{"compound": "LaInO", "space_group": "P4/nmm", "method": "r²SCAN", "lattice constant a [Å]": 4.093, "lattice constant c [Å]": 8.572, "density [g/cm³]": 6.238, "mean distance to the nearest neighbour [Å]": 2.636}
{"compound": "SrLiBi", "space_group": "P-6m2", "method": "HSE", "lattice constant a [Å]": 4.768, "lattice constant c [Å]": 4.615, "density [g/cm³]": 5.547, "mean distance to the nearest neighbour [Å]": 3.033}
{"compound": "AsS2", "space_group": "P21", "method": "r2SCAN+D3(BJ)", "lattice constant a [Å]": 7.162, "lattice constant b [Å]": 10.02, "lattice constant c [Å]": 7.922, "density [g/cm³]": 3.383, "mean distance to the nearest neighbour [Å]": 2.179, "β of the conventional cell [°]": 106.1, "experiment": "a = 7.916, b = 9.937, c = 7.118 Å (on the paper's own axes)"}
{"compound": "BiLi2O6Ta", "space_group": "R3, #146", "system": "+0.5% biaxial strain in the (0001) plane", "method": "r²SCAN", "lattice constant a [Å]": 5.238, "lattice constant c [Å]": 13.96, "density [g/cm³]": 7.505, "mean distance to the nearest neighbour [Å]": 1.978, "shortest distance from Ta to its first shell of neighbours [Å]": 1.942, "longest distance from Ta to its first shell of neighbours [Å]": 2.036}
{"compound": "HfS4Se2Sn2", "space_group": "Cm, #8", "system": "-2.4% biaxial strain in the (001) plane", "method": "r2SCAN+D3(BJ)", "lattice constant a [Å]": 18.87, "lattice constant b [Å]": 3.609, "lattice constant c [Å]": 6.160, "density [g/cm³]": 5.558, "mean distance to the nearest neighbour [Å]": 2.553, "shortest distance from S to its first shell of neighbours [Å]": 2.505}
{"compound": "10H-CSi", "space_group": "P3m1, #156", "system": "at 4 GPa", "method": "r²SCAN", "lattice constant a [Å]": 3.061, "lattice constant c [Å]": 25.04, "density [g/cm³]": 3.277, "mean distance to the nearest neighbour [Å]": 1.874, "shortest distance from Si to its first shell of neighbours [Å]": 1.873, "longest distance from Si to its first shell of neighbours [Å]": 1.883, "experiment": "CSi (10H, P3m1) at ambient pressure: a = 3.08, c = 25.18 Å; CSi (hexagonal, P63mc) at ambient pressure: density = 3.2 g/cm³ (300 K)"}
{"compound": "AlCNbZr", "space_group": "P63mc, #186", "method": "r²SCAN", "lattice constant a [Å]": 3.194, "lattice constant c [Å]": 14.33, "density [g/cm³]": 5.854, "mean distance to the nearest neighbour [Å]": 2.393}
{"compound": "Ta2Al3Sn", "space_group": "Fmmm", "method": "r²SCAN", "lattice constant a [Å]": 5.635, "lattice constant b [Å]": 9.511, "lattice constant c [Å]": 9.720, "density [g/cm³]": 7.160, "mean distance to the nearest neighbour [Å]": 2.779}
{"compound": "InSiTe3", "space_group": "P-31m, #162", "system": "-0.8% uniaxial strain along [1-100]", "method": "HSE06+D3", "lattice constant a [Å]": 7.012, "lattice constant c [Å]": 7.310, "density [g/cm³]": 5.581, "mean distance to the nearest neighbour [Å]": 2.557, "shortest distance from In to its first shell of neighbours [Å]": 2.986, "longest distance from In to its first shell of neighbours [Å]": 3.004}
{"compound": "fergusonite LuNbO4", "method": "r²SCAN", "lattice constant a [Å]": 7.010, "lattice constant b [Å]": 10.83, "lattice constant c [Å]": 5.053, "density [g/cm³]": 7.744, "mean distance to the nearest neighbour [Å]": 1.945, "β of the conventional cell [°]": 132.1, "experiment": "a = 6.981, b = 10.827, c = 5.041 Å (single crystal, single-crystal X-ray diffraction, on the paper's own axes)"}
{"compound": "AsIn3PSb", "space_group": "P3m1, #156", "method": "r²SCAN", "lattice constant a [Å]": 4.375, "lattice constant c [Å]": 21.50, "density [g/cm³]": 5.330, "mean distance to the nearest neighbour [Å]": 2.645}
{"compound": "zinc blende AlSb", "system": "-1% uniaxial strain along [111]", "method": "r²SCAN", "lattice constant a [Å]": 6.172, "density [g/cm³]": 4.203, "mean distance to the nearest neighbour [Å]": 2.664, "shortest distance from Sb to its first shell of neighbours [Å]": 2.664, "longest distance from Sb to its first shell of neighbours [Å]": 2.675, "mean transverse strain [%]": 0.208, "experiment": "unstrained AlSb (F-43m): a = 6.136 Å (298 K); unstrained AlSb (cubic, F-43m): density = 4.26 g/cm³ (298 K)"}